Comparing methods with experiment: band gap

geikielite (MgTiO3) (R-3). Calculations give 4.56 eV with mBJ, 5.92 eV with GW (G0W0 from r²SCAN) and 3.56 eV with LDA. Experiment gives 3.7 eV (298 K).

TbB12 (Fm-3m). Calculations give 0.00 eV with PBEsol, 0.00 eV with r2SCAN and 0.00 eV with HSE06. In the lab it is 0 eV (UB12 type, metallic, no gap).

Ni3In (P63/mmc). Calculations give 0.00 eV with PBEsol, 0.00 eV with HSE06 and 0.00 eV with LDA. Measurements give 0 eV (a metal, no gap).

wurtzite MgTe (P63mc). Calculations give 3.53 eV with mBJ, 3.42 eV with GW (G0W0 from LDA) and 2.37 eV with PBE. Measurements give 3.49 eV (β, wurtzite, direct).

ThCr2Si2-type KNi2Se2 (I4/mmm). Calculations give 0.00 eV with r2SCAN, 0.00 eV with PBE and 0.00 eV with HSE06. Experiment gives 0 eV (metallic, no gap).

CaAuIn2 (Cmcm). Calculations give 0.00 eV with r2SCAN, 0.00 eV with PBE and 0.00 eV with PBEsol. Experiment gives 0 eV (metallic, no gap).

Cs2CdGe3Se8 (P212121). Calculations give 1.54 eV with PBE, 1.96 eV with r2SCAN and 2.65 eV with HSE06. Measurements give 2.49 eV (orthorhombic).

CrB-type NbB. Calculations give 0.00 eV with r2SCAN, 0.00 eV with PBE and 0.00 eV with LDA. In the lab it is 0 eV (a metal, no gap).

B1 NdSe. Calculations give 0.00 eV with LDA, 0.00 eV with PBE and 0.00 eV with HSE06. Measurements give 0 eV (NaCl type, metallic, no gap).

La3Ga (Pm-3m). Calculations give 0.00 eV with PBEsol, 0.00 eV with PBE and 0.00 eV with r2SCAN. Experiment gives 0 eV (Cu3Au type, a metal, no gap).

Ba2ScTaO6 (Fm-3m). Calculations give 3.07 eV with LDA, 3.12 eV with PBE and 3.29 eV with TPSS. In the lab it is 4.66 eV (powder, diffuse reflectance).

Ba4Ge3S9Cl2 (P63). Calculations give 4.56 eV with PBE0, 2.49 eV with PBEsol and 2.51 eV with PBE. In the lab it is 2.91 eV (hexagonal).